Computed values

Al3CrO6 in Pc
functional: r2SCAN+U shifted to the HSE06 gap
onset of direct absorption at 1 per μm: 5.42 eV
computed onset above band gap: 0.13 eV
onset of direct absorption at 10 per μm: 5.46 eV
direct absorption at 589 nm: 0.00 per μm
efficiency of an ideal solar cell 0.5 μm thick by direct absorption: 0.0 %

Ca3Ag2Zn9 in Immm
functional: r²SCAN
electrons per atom (filled shells, Ag 4d): 9.9
band centre from the Fermi level (filled shells, Ag 4d): -5.14 eV
electrons per atom (filled shells, Zn 3d): 10
band centre from the Fermi level (filled shells, Zn 3d): -7.48 eV

triclinic NbI$_{5}$ in P-1
functional: r2SCAN+rVV10
volume: 38.5 Å³/atom
experiment: volume 37.95 Å³/atom (diffraction)

orthorhombic MoRh$_{2}$Pt in Ama2
functional: r²SCAN
unscreened plasma energy of free electrons: 3.40 eV
least unscreened plasma energy over polarisations: 2.88 eV
sunlight absorbed by an opaque piece: 33 %
daylight through a 10 nm film: 7 %
width of hyperbolic range: 0.00 eV
mean interband ε2 from 800 to 2500 nm: 59

monoclinic NaBi$_{2}$IrO$_{6}$ in P2$_{1}$/c
functional: r²SCAN
distance to the next valence band of its spin: 0.08 eV

monoclinic Na$_{2}$CaRuCl$_{8}$ in P2/m
functional: r2SCAN+rVV10
formation energy: -1.70 eV/atom

monoclinic TiGe$_{2}$O$_{6}$ in C2/c
functional: r2SCAN with spin–orbit coupling
r2SCAN gap with the coupling: 3.81 eV

cubic GdPd$_{3}$ in Pm-3m, 155Gd Mössbauer spectroscopy
functional: r²SCAN
isomer shift against a source in SmPd3 (Gd): 0.07 mm/s
quadrupole coupling (Gd): 0.00 mm/s

monoclinic BaAgScTe$_{3}$ in P2$_{1}$/m
functional: r2SCAN+rVV10
energy above hull: 0.0 meV/atom
cohesive energy: 4.22 eV/atom
density: 6.01 g/cm³
formation energy with spin-orbit coupling: -1.358 eV/atom

orthorhombic Rb$_{2}$MgSn in Cmcm
functional: r²SCAN
hole mass (along a): 0.80 m_e
hole mass (along c): 1.6 m_e
hole mass (along b): 4.0 m_e

GeNb3(PO4)6 in R3
functional: r²SCAN
magnetisation: 0.025 T

cubic HfFePtAl in F-43m
functional: r²SCAN
volume: 15.3 Å³/atom